How well do first-principles methods describe Rb2K4Co2O5 (P42/mnm)?

### Lattice constant a
| source | value | notes |
|---|---|---|
| PBE+U | 6.777 Å | calculated |
| lab | 6.742 Å | - |

### Lattice constant c
| source | value | notes |
|---|---|---|
| PBE+U | 11.88 Å | calculated |
| lab | 11.722 Å | single crystal, X-ray diffraction |